{"compound": "Ba2YNbO6", "space_group": "Fm-3m", "system": "+1.5% biaxial strain in the (001) plane", "method": "DFT (PBE)", "volume [Å³ per atom]": 15.7, "lab value": "unstrained Ba2YNbO6 (Fm-3m): volume = 14.99 Å³/atom (diffraction)"}
{"compound": "Fe2PdNiB2", "space_group": "Fmm2", "system": "on the lattice of Fe2CoNiB2", "method": "revPBE", "magnetic moment [μB per atom]": 0.64}
{"compound": "PbSnF₄ (lead tin fluoride)", "space_group": "C222₁, orthorhombic", "system": "+1% biaxial strain in the (010) plane", "method": "r2SCAN meta-GGA", "volume [Å³ per atom]": 17.9}
{"compound": "Ti2InC", "space_group": "P63/mmc", "system": "+2.25% uniaxial strain along [11-20]", "method": "r2SCAN meta-GGA", "density of states within about 0.2 eV of the Fermi level [states/eV per atom]": 0.290}
{"compound": "GeY₂Sb₂Te₇", "space_group": "P3m1, trigonal", "method": "rVV10", "hole mass (harmonic mean over directions) [m_e]": 0.324}
{"compound": "KSnSb", "space_group": "P6₃mc, hexagonal", "method": "DFT (PBEsol)", "volume [Å³ per atom]": 35.8, "lab value": "volume = 35.89 Å³/atom (diffraction)"}
{"compound": "hexagonal WSi2", "space_group": "P6222", "method": "DFT (PBE)", "lattice constant a [Å]": 4.619, "lattice constant c [Å]": 6.651, "density [g/cm³]": 9.732, "mean distance to the nearest neighbour [Å]": 2.581, "shortest distance from W to another atom [Å]": 2.593, "lab value": "a = 4.614, c = 6.414 Å (hexagonal), density = 10.12 g/cm³ (CrSi2 type (C40), X-ray density)"}
{"compound": "wurtzite indium antimonide", "space_group": "P6₃mc, hexagonal", "system": "-1.5% biaxial strain in the (0001) plane, other dimensions held", "method": "DFT-LDA", "lowest optical phonon at the zone centre (negative if imaginary) [cm⁻¹]": 26.87}
{"compound": "Hf2ZrTiS8", "space_group": "P2/m", "method": "HSE06 hybrid DFT", "calculated band gap [eV]": 1.15}
{"compound": "Y₂GeSiO₇", "space_group": "Cm, monoclinic", "method": "WC", "remark": "doubtful: it includes the strain energy of another functional's geometry", "formation energy [eV per atom]": -2.97}
{"compound": "ZrGeO₄ (zirconium germanate)", "space_group": "I-4m2, tetragonal", "method": "r2SCAN meta-GGA", "calculated band gap [eV]": 3.90}
{"compound": "wurtzite zinc selenide", "space_group": "P6₃mc, hexagonal", "method": "r2SCAN meta-GGA", "calculated band gap [eV]": 1.92, "lab value": "band gap = 2.8 eV (wurtzite, 0 K, direct)"}
{"compound": "K₂TaBiO₆", "space_group": "P4/mmm, tetragonal", "method": "DFT (PBE)", "density [g/cm³]": 6.622, "mean distance to the nearest neighbour [Å]": 2.201, "lattice constant a [Å]": 4.131, "lattice constant c [Å]": 8.291, "mean distance from the Bi site to its 6 nearest neighbours [Å]": 2.103}
{"compound": "Mg₂TiGeO₆", "space_group": "R3, rhombohedral", "system": "+0.5% biaxial strain in the (0001) plane", "method": "MACE-MPA-0 (machine-learned potential)", "energy relative to the unstrained cell [meV/atom]": 0.630, "mean in-plane stress, positive in tension [GPa]": 1.947}
{"compound": "MgZn₅O₆", "space_group": "P3m1, trigonal", "system": "-1% biaxial strain in the (0001) plane", "method": "PBE0@PBE", "calculated band gap [eV]": 3.43}
{"compound": "Hf2ZrO6", "space_group": "P-3m1", "method": "SevenNet-0+D3(BJ) (machine-learned potential)", "formation energy [eV per atom]": -3.53}
{"compound": "PtNiGe₂", "space_group": "Pmc2₁, orthorhombic", "method": "DFT (PBEsol)", "density of states within about 0.2 eV of the Fermi level [states/eV per atom]": 0.307}
{"compound": "FePt₂Au", "space_group": "P4/mmm, tetragonal", "method": "MACE-MPA-0 (machine-learned potential)", "remark": "not the ground state", "volume [Å³ per atom]": 15.5}
{"compound": "Ge₂HfZrO₆", "space_group": "I4mm, tetragonal", "system": "at 6 GPa", "method": "r2SCAN meta-GGA", "calculated band gap [eV]": 1.61}
{"compound": "Rb₂CaH₂Cl₂", "space_group": "P4/mmm, tetragonal", "method": "PBE+D3(BJ)", "remark": "doubtful", "hole mass (harmonic mean over directions) [m_e]": 2.023}
{"compound": "GaTe (gallium telluride)", "system": "2D sheet, +1% biaxial strain in its plane", "method": "DFT-LDA", "electron effective mass [electron masses]": 0.26}
{"compound": "BiScN₂", "space_group": "C2/m, monoclinic", "system": "on the lattice of YScN2", "method": "DFT (PBEsol)", "calculated smallest direct gap [eV]": 0.883}
{"compound": "BaCaTi₂O₆", "space_group": "Fm-3m, cubic", "method": "vdW-DF-cx", "remark": "doubtful", "hole mass (harmonic mean over directions) [m_e]": 1.167}
{"compound": "AlB₅N₆", "space_group": "R32, rhombohedral", "system": "-0.8% uniaxial strain along [11-20]", "method": "PBE+D3(BJ)", "volume [Å³ per atom]": 9.5}